First-principles data

Crystal	Space group	System	Theory	Result	experiment
Mg4ZnO5	#12	-	r2SCAN meta-GGA	net magnetic moment 0.00 μB/atom	-
WSe2, doped with 10^20.6 cm⁻³ Nb, grown at 1100 °C with anion share 0.66	-	-	HSE06 defect energies in mass action	log10 of the holes per cm³ 20.60; log10 of the solubility per cm³ 21.03; supersaturation -0.291 eV	-
HfO2: monoclinic HfO2 with 1 Si and 2 H added, and 1 Hf and 1 O removed, in charge state −2, structure c757c1	-	-	PBEsol	energy from the start -1.32 eV	-
SrAgSn	#62	(010) face	DFT (PBE)	work function 3.40 eV	-
NpAu2Cd2	#12	-	r2SCAN meta-GGA	largest atomic moment 3.81 μB; magnetisation 0.00 T; size of the spin polarisation at Fermi level 0.0 %; lead of parallel spins over the best other order -159 meV per magnetic atom	-
1T-RhTe2	P-3m1	-	r2SCAN meta-GGA	calculated band gap 0.00 eV	RhTe2 (Pa-3): band gap = 0 eV (a metal, no gap)
Ti2WB6	#166	pH: 7	a Pourbaix diagram (r2SCAN, with tabulated energies of ions and oxides)	driving force to decompose in water at pH 7 and 0 V 2.23 eV per atom; share of its atoms other than O and H that dissolve or leave as gas at pH 7 and 0 V 78 %; volume of the solids with oxygen that it turns into at pH 7 and 0 V, over its own 0.8	-
Ti2GaN MAX phase	-	-	r2SCAN meta-GGA	net magnetic moment 0.00 μB/atom	-
ZrSiSb	#129	-	r2SCAN+rVV10	net magnetic moment 0.00 μB/atom	-
Pt3Ga5Si	#156	-	r2SCAN meta-GGA	calculated band gap 0.00 eV	-
BaNiGe	Pnma	-	r2SCAN meta-GGA	density 5.90 g/cm³; energy above competing phases -40 meV/atom; cohesive energy 4.07 eV/atom; states at Fermi level 0.65 per eV per atom	-
MgO: MgO with 1 C and 2 O added, and 2 Mg removed, in charge state −2, structure e60196	-	-	PBEsol	energy from the start -2.22 eV	-